zinc-blende SiGe (F-43m)
functional: r2SCAN
energy relative to the P21 structure: 2.73 meV/atom

germanium(II) selenide, 2D sheet, uniaxially strained by +2.4% along a shortest lattice vector
functional: PET-OMAD-S (machine-learned potential)
remark: without LO-TO splitting
top optical phonon: 231 cm-1

MgZn2O3 (I-4m2), (100) biaxial strain, ε_∥ = +1%, ε_⊥ = 0
functional: HSE06@PBE
computed band gap: 3.16 eV
observed: MgZn2O3 (alloy, P63mc): band gap = 3.99 eV (film, optical transmission)

Ga3YN4 (Amm2)
functional: revTPSS
computed smallest direct gap: 1.332 eV

PtAu4 (Im-3m), in the PtHg4 lattice
functional: PBEsol
remark: doubtful
density of states within about 0.2 eV of the Fermi level: 0.518 states/eV per atom

LiNbO2S (Cc), (001) plane strained biaxially by +1.5%
functional: PBEsol
volume: 13.4 Å³/atom

Cr2Fe2C (P4/mmm)
functional: MACE-MPA-0 (machine-learned potential)
volume: 10.6 Å³/atom

InB2N3 (Cmc21), -1.5% biaxial strain in the (100) plane
functional: PBEsol
remark: without LO-TO splitting
top optical phonon: 1066 cm-1

GaAlN2 (P3m1), (0001) plane strained biaxially by +0.5%
functional: PBE
mean electron mass: 0.22 m_e

MgZnSSe (R3m)
functional: PET-MAD-S 1.6 (machine-learned potential)
volume: 22.8 Å³/atom

hafnium(IV) selenide (P6_3mc), in the HfS2 lattice
functional: LDA
density of states within about 0.2 eV of the Fermi level: 0.141 states/eV per atom

CoAuNi2Si4 (Pm), -1% biaxial strain in the (001) plane
functional: PBEsol
density of states within about 0.2 eV of the Fermi level: 0.307 states/eV per atom
energy relative to the unstrained cell: 2.250 meV/atom
mean in-plane stress, positive in tension: -2.793 GPa

cubic perovskite BaMoO3
functional: PBEsol
lowest optical phonon at the zone centre (negative if imaginary): 138.9 cm⁻¹

In2Al3Sb5 (R3m)
functional: PBE
lattice constant a: 4.504 Å
lattice constant c: 55.20 Å
density: 4.723 g/cm³
mean distance to the nearest neighbour: 2.720 Å

Fe2CoPd (Cmcm)
functional: PBE
computed band gap: 0.00 eV

MgRuP2 (R3m), at a pressure of 4 GPa
functional: PBE
density of states within about 0.2 eV of the Fermi level: 0.830 states/eV per atom
mean Fermi velocity: 3.510 10⁵ m/s